DFT results

- Al2As4In3Sb in R3m: DFT (PBEsol) (remark: doubtful: two programs disagree under PBEsol) c-axis phonon thermal conductivity κph at T = 300 K 3.667 W/m·K
- Bi2In2Si in C2/m: DFT (PBEsol) volumetric mass density 8.178 g/cm³, avg. NN distance rNN 2.919 Å, a-axis lattice constant 8.517 Å, unit-cell parameter b 4.935 Å, cell length c 13.38 Å, interaxial angle β in the conventional cell 102.6 °
- B2 AlIr in Pm-3m, -2.25% axial strain in the [001] direction: r2SCAN meta-GGA volumetric mass density 13.70 g/cm³, avg. NN distance rNN 2.584 Å, smallest first-neighbour distance of iridium 2.584 Å, maximum first-shell Ir–neighbour separation r_max 2.584 Å, mean lateral strain ε_lat 0.675 % [measured: unstrained AlIr (Pm-3m): density 13.709 g/cm³ (X-ray)]
- FeSi-type manganese silicide, under biaxial strain of +1.5% in the (001) plane: v2-sregTM density of states within about 0.2 eV of the Fermi energy 0.509 states/eV per atom, spin polarization ratio near the Fermi energy -74.14 %, highest spin magnetic moment among all atomic sites 1.091 μ_B [measured: unstrained MnSi (cubic B20, P213): ordered moment 0.4 μB (for Mn, 0 K)]
- TbRu2B2 (terbium ruthenium boride) in I4/mmm, -1.5% axial strain in the [110] direction: DFT (PBEsol) mean lateral strain ε_lat 0.151 %
- AlCdSbSe in R3m: CAM-B3LYP computed smallest direct gap 3.669 eV, G_VRH 28.44 GPa, polycrystalline Young's modulus (Hill) 72.75 GPa, second-order elastic constant C11 96.79 GPa, second-order elastic constant C12 34.19 GPa, second-order elastic constant C13 30.44 GPa
- Na2TlInF6 (sodium thallium indium fluoride) in R3, [0001], [11-20] shear strain component = +1.5%: r2SCAN meta-GGA static dielectric constant 7.8
- Al4CO4 in Cmc21, +0.5% biaxial strain in the (001) plane: DFT (PBEsol) ΔE vs. the undeformed cell 0.461 meV per atom, mean in-plane stress σ∥ (positive = tensile) 1.181 GPa
- BaSr3Ni4Si4 in I4mm, at 3 GPa: r2SCAN meta-GGA (remark: without LO-TO splitting) highest optical phonon frequency at Γ 342 1/cm
- D03 Fe3Ga in Fm-3m: TM density of states within about 0.2 eV of the Fermi energy 1.080 states/eV per atom, average Fermi velocity 2.525 10⁵ m/s, spin polarization ratio near the Fermi energy -55.10 %, highest spin magnetic moment among all atomic sites 2.391 μ_B [measured: ordered moment 2.5 μB (for Fe)]
- bcc elemental tantalum, +2.4% strain along the [111] axis, no transverse cell relaxation: AM05+SOC computed bandgap energy 0.00 eV [measured: unstrained Ta (Im-3m): band gap 0 eV (a metal, no gap)]
- HfTa2S5Se in P3m1: r2SCAN+D3(BJ) density of states within about 0.2 eV of the Fermi energy 0.453 states/eV per atom
- ScIr3Al2 intermetallic in P4/mmm: PET-MAD-S 1.6 (machine-learned potential) G_VRH 105.4 GPa, polycrystalline Young's modulus (Hill) 268.9 GPa, second-order elastic constant C11 323.0 GPa, second-order elastic constant C12 121.9 GPa, second-order elastic constant C13 147.9 GPa, second-order elastic constant C33 313.8 GPa
- CGeSi3Sn5 in Cm, under biaxial strain of -1.5% in the (001) plane: DFT (PBEsol) (remark: without LO-TO splitting) highest optical phonon frequency at Γ 548 1/cm
- Cd4S3Te in Pm: TM average volume per atom 27.3 Å³ per atom
- lanthanum yttriate in R-3: DFT (PBEsol) lowest q = 0 optical phonon frequency ν_opt (minus sign if imaginary) 123.3 1/cm, mean high-frequency relative permittivity 4.446, directionally averaged long-wavelength refractive index 2.109, birefringence (ne − no) -0.043
- Sc2Al3Ge in R-3m: DFT (PBEsol) ΔHf -0.52 eV/atom
- BiF4S4Sb3 in Pm: r2SCAN+D3(BJ) (remark: doubtful: the cell and its end members may not have kept one structure) mixing enthalpy with respect to Pnma BiSF and Pnma SbSF 3.559 meV per atom
- KF2 in R-3m: r2SCAN-L average volume per atom 20.5 Å³ per atom
- Cu2PbS2Se in Imm2: DFT (PBEsol) computed bandgap energy 0.00 eV
- open-framework elemental silicon (Si24) in Cmcm, +0.8% axial strain in the [010] direction: HSE06 hybrid DFT a-axis lattice constant 3.824 Å, unit-cell parameter b 10.78 Å, cell length c 12.66 Å, volumetric mass density 2.145 g/cm³, avg. NN distance rNN 2.349 Å, smallest first-neighbour distance of silicon 2.347 Å [measured: Si (Cmcm): a = 3.815, b = 10.684, c = 12.628 Å (single crystal, 100 K, single-crystal X-ray diffraction, on the paper's own axes); unstrained Si (Si24, Cmcm): density 2.163 g/cm³]
- Br4Se4TiZr in C2: r2SCAN+D3(BJ) (remark: doubtful) effective mass of electrons 1.49 m₀
- AgGaSeTe in I212121: DFT (PBEsol) average volume per atom 27.0 Å³ per atom
- ZrS in P4/nmm: PET-MAD-S 1.6 (machine-learned potential) (remark: doubtful: it relaxed to a cell whose proportions differ from the given one's by over 8%) ΔHf -1.71 eV/atom
- CoCu5 in P4/mmm: vdW-DF-C09 magnetic moment per atom 0.27 Bohr magnetons per atom
- AgCuAl2Se4 (silver copper aluminum selenide) in I-42m: BEEF-vdW direction-averaged hole mass mh (harmonic mean) 0.321 m₀, G_VRH 20.75 GPa, polycrystalline Young's modulus (Hill) 55.30 GPa, second-order elastic constant C11 72.64 GPa, second-order elastic constant C12 48.89 GPa
- TaCr2Mn intermetallic in F-43m: optB88-vdW ΔHf 0.00 eV/atom
- TiVGe2Si2 in C2: DFT-LDA (remark: doubtful: it includes the strain energy of another functional's geometry) ΔHf -0.46 eV/atom
- BiGaInN in Pmn21: r2SCAN+SOC density of states within about 0.2 eV of the Fermi energy 0.131 states/eV per atom
- Zr4Zn3AgIn4 intermetallic in Imm2: HSE06 hybrid DFT (remark: doubtful: the cell and its end members may not have kept one structure) mixing enthalpy with respect to P63/mmc ZrAgIn and P63/mmc ZrZnIn -3.913 meV per atom
- FeCo3Pt2 intermetallic in P2/m: EAM (force field) (remark: without LO-TO splitting) highest optical phonon frequency at Γ 280 1/cm
- PtPbF6 (platinum lead fluoride) in R-3: N12 mean high-frequency relative permittivity 3.106, directionally averaged long-wavelength refractive index 1.762